Calculated properties

compound, symmetry, system, expt., theory, result
Ru5Rh4, I4/mmm, -, -, GGA-PBEsol, computed band gap 0.00 eV
NbW5Ta6, Immm, -, -, r2SCAN+rVV10, volume 16.8 Å³/atom
NiAs-type zirconium monotelluride, -, -, volume = 22.49 Å³/atom (diffraction), r²SCAN, volume 24.1 Å³/atom
Mg4CaSrO6, C2/m, (001)-plane biaxial strain: +1.5%, -, HSE06+BSE, refractive index at 589 nm with excitons 1.938